Simulation summary

Crystal & Symmetry & Method & Remark & Result & observed \\
\hline
YRh2O6 & P-31m & r2SCAN & - & atomic volume 12.2 Å3/atom & - \\
BaHgO$_2$ & P6$_3$/mmc & DD-r²SCANH with spin-orbit coupling & - & computed band gap 5.10 eV & - \\
LaCoIr$_3$B$_4$ & P2 & r2SCAN & - & max. atomic moment 0.55 Bohr magnetons; saturation magnetic polarisation J$_s$ 0.00 T; absolute spin polarisation at the Fermi level 0.0 %; energy of the lowest non-ferromagnetic order relative to the ferromagnetic state -3 meV per magnetic atom & - \\
PmNiO$_3$ & Pnma & r²SCAN+U & 4f moments left out & max. atomic moment 1.44 Bohr magnetons; saturation magnetic polarisation J$_s$ 0.21 T; energy of the lowest non-ferromagnetic order relative to the ferromagnetic state 36 meV per magnetic atom & - \\
Ca$_2$Eu$_2$Sb$_2$O & I4/mmm & r²SCAN+rVV10 & the magnetic order is undecided & max. atomic moment 6.80 Bohr magnetons; saturation magnetic polarisation J$_s$ 0.88 T; absolute spin polarisation at the Fermi level 95 %; energy of the lowest non-ferromagnetic order relative to the ferromagnetic state 1 meV per magnetic atom & - \\
ThIn & P4/mmm & the learned potential PET-MAD, at its own relaxed structure and not DFT's & - & equilibrium volume predicted by a machine-learned interatomic potential 27.72 Å3/atom; MLIP formation energy (MLIP-relaxed structures) -0.483 eV atom⁻¹; MLIP energy above competing phases (MLIP-relaxed structures) 19 meV per atom & ThIn (Pbcm): volume 29.22 Å³/atom (diffraction) \\
Li$_2$BaGe$_2$ & I4/mmm & r2SCAN & - & atomic volume 23.2 Å3/atom & - \\
Sm$_2$O$_2$Te & I4/mmm & PBE & - & atomic volume 20.7 Å3/atom & volume 20.23 Å³/atom (diffraction) \\
NaAgO$_2$ & C2/m & r²SCAN+rVV10 & - & net magnetization 0.00 μ_B/atom & - \\
NiBO$_3$ & R$\bar{3}$ & r²SCAN+rVV10 & - & atomic volume 8.2 Å3/atom & - \\
FeHPO4 & P21 & r²SCAN+U & - & heat of formation -1.95 eV atom⁻¹ & - \\
Cu$_2$S & Cmcm & r²SCAN+rVV10 & - & mass density 5.58 g/cm3; E$_{hull}$ (compound itself excluded from the hull) 37 meV per atom; cohesive energy 3.97 eV atom⁻¹; DOS(E$_F$) 0.03 per eV per atom & Cu2S (phase not stated): cohesive energy 3.55 eV per atom (heats of formation); Cu2S (rhombic, P21/c): density 5.6 g/cm³ (288 to 298 K) \\
Ba$_2$LaBiO$_6$ & I4/m & HSE06 & - & atomic volume 16.9 Å3/atom & - \\
CaGaSiH & P$\bar{3}$m1 & r2SCAN & - & heat of formation -0.46 eV atom⁻¹ & - \\
Ca$_2$NI & R$\bar{3}$m & r2SCAN & - & mass density 4.03 g/cm3; E$_{hull}$ (compound itself excluded from the hull) -67 meV per atom; cohesive energy 3.93 eV atom⁻¹ & - \\
Ta2Re2Ga & R-3m & r2SCAN & - & computed band gap 0.00 eV & - \\
RbTaCl$_6$ & F$\bar{4}$3m & r²SCAN+rVV10 & - & mass density 3.30 g/cm3; cohesive energy 4.00 eV atom⁻¹ & - \\
ordered YAs$_{0.25}$P$_{0.75}$ & C2/m & r2SCAN & - & net magnetization 0.00 μ_B/atom & - \\
HgSO$_4$ & C2 & r²SCANh & - & atomic volume 15.1 Å3/atom & HgSO4 (Pmn21): volume 12.59 Å³/atom (diffraction) \\
CoBeSi & I4mm & r2SCAN & - & atomic volume 9.7 Å3/atom & - \\
Ba4ZnTiOs2O12 & R-3m & r2SCAN & - & mass density 7.83 g/cm3; E$_{hull}$ (compound itself excluded from the hull) -3 meV per atom; cohesive energy 5.69 eV atom⁻¹ & - \\
IrPSe & Pca2$_1$ & HSE06+D3 & - & computed band gap 2.09 eV & - \\
RbKBe$_2$V$_2$O$_8$ & P$\bar{3}$m1 & r²SCAN+rVV10 & - & mass density 3.12 g/cm3; E$_{hull}$ (compound itself excluded from the hull) 32 meV per atom; cohesive energy 5.68 eV atom⁻¹ & - \\
ThB$_6$ & Pm$\bar{3}$m & PBE & - & atomic volume 9.9 Å3/atom & volume 9.80 Å³/atom (diffraction) \\